Computed values

ordered Hg0.4Zn0.6S (space group R3m, rhombohedral) was studied in SevenNet-l3i5 (machine-learned potential), where its bulk modulus equals 59 GPa.
Within PET-OMat-S (machine-learned potential), VWAgPt (space group Pmmm, orthorhombic) is found to have a bulk modulus of 210 GPa.
Within DFT (r2SCAN), W2IrNi (space group P4/mmm, tetragonal) is found to have a bulk modulus of 313 GPa.
As measured, SrMoO4 (I41/a) has a bulk modulus of 73 GPa (from elastic constants compiled in Landolt-Börnstein). scheelite-type strontium molybdate was studied in DFT (r2SCAN), where its bulk modulus equals 73 GPa.